Calculations on LiCrAsBr in P3m1, No. 156 with revPBE yield a net magnetic moment of 0.75 μB per atom.
Calculations on CoPd in Pm-3m, No. 221 with DFT (PBE) yield a net magnetic moment of 1.13 μB per atom. When CoPd (alloy, Fm-3m) is measured, the saturation moment per atom is 1.165 μB (magnetic induction).